First-principles data

Crystal; Space group; System; Method; Remark; Result; lab value
SnHgAgCuS4; I-4; (001)-plane biaxial strain: +1.5%; PBEsol; -; volume 22.4 Å³/atom; -
LiAgNaSb; P6_3mc; (0001)-plane biaxial strain: -0.5%; PET-OMat-S (machine-learned potential); -; minimum optical phonon frequency ω_min at the Γ point (imaginary modes negative) 37.91 cm-1; -
Ca2SrF6; P-31m; (0001)-plane biaxial strain: -0.8%; HSE06; -; volume 17.0 Å³/atom; -
Au3Mo; Pmmn; -; AM05; -; "D(E) averaged from about 0.2 eV below to about 0.2 eV above EF 1.035 states/eV per atom; spin polarization near the Fermi level 46.00 %; max. atomic spin moment ms 0.687 μ_B"; -
In3TlLa6; Pmm2; -; r2SCAN; -; "D(E) averaged from about 0.4 eV below to about 0.4 eV above EF 0.897 states/eV per atom; Γ-point frequency of the computational cell's topmost phonon branch 140.9 cm-1; ΔH_mix relative to La3In2 (Immm) and La3Tl2 (Immm) 1.332 meV per atom"; -
LaBa; P-3m1; -; WC; doubtful; ⟨vF⟩ 2.261 10⁵ m/s; -
GaTaSeCl4; C2; -; rVV10; -; volume 26.8 Å³/atom; -
NaGe2H3O5; P1; -; r2SCAN; -; enthalpy of formation -1.25 eV per atom; -
Cs4Si2AsP3; Cm; -; HSE06; -; computed electronic band gap 1.95 eV; -
Nb2BaO6; C2/m; -; PBEsol; -; volume 15.5 Å³/atom; Nb2BaO6 (P21/c): volume 13.86 Å³/atom (diffraction)
CsRbMgSe2; I-4m2; -; vdW-DF3-opt2; -; electron effective mass 0.23 m_e; -
MgCa2Se3; P-3m1; -; PBEsol; -; "minimum optical phonon frequency ω_min at the Γ point (imaginary modes negative) 91.09 cm-1; average high-frequency dielectric constant 6.138; n∞ (orientational average) 2.478; birefringence Δn (ne − no) 0.005"; -